According to r2SCAN, CaCuP₂O₇ (space group P2₁/c) (remark: in its own antiferromagnetic order) has a magnetic moment of 0.00 μ_B/atom.

Experimentally, Li (Im-3m) has a = 3.509 Å (bcc, 293 K). At the PBE+D3 level, Li (space group Im-3m) shows a unit-cell edge length a of 3.322 Å.

Measurements on KCoF3 (Pm-3m) find a = 4.069 Å (cubic perovskite, single crystal, 293 K, X-ray diffraction). At the rVV10 level, cubic potassium cobalt fluoride shows a unit-cell edge length a of 4.089 Å.

As measured, Rb3Ta2AsS11 (Cc) has an optical gap of 2.21 eV (powder, electronic absorption spectroscopy). At the r2SCAN+D4 level, Rb₃Ta₂AsS₁₁ (space group Cc) shows a calculated smallest direct gap of 2.21 eV.

As measured, AgGaO2 (R-3m) has a bulk modulus of 172 GPa (delafossite, powder, high-pressure X-ray diffraction). At the PBE level, delafossite silver gallium oxide (space group R-3m) shows a bulk elastic modulus of 136 GPa.

In the lab, Sm (R-3m) shows a = 3.629, c = 26.207 Å (α, 298 K). According to r2SCAN+rVV10, α-Sm (space group R-3m) has a unit-cell edge length a of 3.651 Å and a c of 26.235 Å.

At the optB86b-vdW level, orthorhombic beryllium silicon nitride (space group Pna2₁) shows a shear modulus of a randomly oriented polycrystal of 176 GPa, a Young's modulus of a randomly oriented polycrystal of 418 GPa, an isotropic transverse contraction ratio of 0.190, an elastic constant C11 of 498 GPa, an elastic constant C12 of 121 GPa and an elastic constant C13 of 76.8 GPa.

Experimentally, NaCrSi2O6 (C2/c) has an ordered moment of 2.3 μB (for Cr). According to AM05, NaCrSi₂O₆ (space group C2/c) has a spin contribution to the Cr magnetic moment of 2.35 μ_B.